Computed values

According to DFT-LDA, the (11-20) surface of Ge3Si [R3m] (9.8 Å film, hydrogen-capped) has an EA of 3.66 eV.
According to DFT (PBE), a La_Zr center (site 1 of 2) in trigonal ZrSiC₂ [P3m1] (1 out of 8) has a total spin moment ms of the cell of 0.992 μ_B and a highest spin magnetic moment among all atomic sites of 0.303 μ_B.
According to DFT-LDA, the (100) surface of LiFeAs [P4/nmm] (7.5 Å film) (remark: doubtful) has a density of states within about 0.2 eV of the Fermi energy of 1.077 states/eV per atom.
According to DFT (PBE), CrB-type niobium monoboride(001) surface (thickness t = 9.5 Å) has a density of states within about 0.2 eV of the Fermi energy of 0.309 states/eV per atom.
According to DFT (PBEsol), trigonal Zr₆CO [P312] has an average volume per atom of 18.0 Å³ per atom.
At the PBE+D3(BJ) level, a 2D sheet of monoclinic ordered InTe₀.₅Se₀.₅ [Cm] (1-layer slab) shows a formation energy of -0.29 eV/atom.
According to DFT (PBE), hexagonal KMgAs(112̄0) surface [P6₃mc] (thickness t = 6.7 Å) (remark: doubtful: it includes the strain energy of another functional's geometry) has a specific surface energy of 0.42 J/m^2.
At the DFT (PBEsol) level, monoclinic ordered Sn₀.₄Ge₀.₆(100) surface [C2/m] (18.7 Å slab, dangling bonds saturated with H) (remark: doubtful) shows a density of states within about 0.2 eV of the Fermi energy of 0.032 states/eV per atom.
At the HSE06@PBE level, an Al_P× center in tetragonal AlPS₄ (aluminum thiophosphate) [I4̄] (calculated in a cell of 30 atoms) shows a calculated largest energy gap near the Fermi level of 2.564 eV, a calculated E_LUMO − E_HOMO of 0.984 eV, a total spin moment ms of the cell of 2 μ_B and a highest spin magnetic moment among all atomic sites of 0.223 μ_B.
At the DFT (PBE) level, hexagonal Laves phase zirconium dialuminide shows an average volume per atom of 17.7 Å³ per atom.
At the DFT (PBE) level, rhombohedral BiSbCr₂O₆ [R3] shows a net spin moment of 0.60 μB per atom.
In the lab, Cs2HfF6 (P-3m1) shows a volume of 19.65 Å³/atom (diffraction). At the DFT (PBE) level, trigonal Cs₂HfF₆ (cesium hexafluorohafnate) [P3̄m1] shows an average volume per atom of 20.8 Å³ per atom.
At the DFT (PBEsol) level, a (100) film of HfZrSi2 (about 11 Å thick (on the ordered crystal's own axes), with Ti for the outermost Zr) shows a calculated bandgap of 0.00 eV.
According to r2SCAN meta-GGA, a neutral O vacancy (site 6 of 6) in monoclinic WO3 [P21/c] (32-atom cell, W-rich) has a formation energy of 1.94 eV.
According to DFT (PBEsol), Cd2SeS [P-4m2] has a density of 5.267 g/cm3, an average nearest-neighbor distance of 2.561 Å, a S–neighbour distance averaged over the 4 closest atoms of 2.540 Å and a Se–neighbour distance averaged over the 4 closest atoms of 2.624 Å.
At the AM05 level, a Vac_V× center in rutile vanadium dioxide (calculated in a cell of 24 atoms) (remark: doubtful) shows a total spin moment ms of the cell of 0.613 μ_B.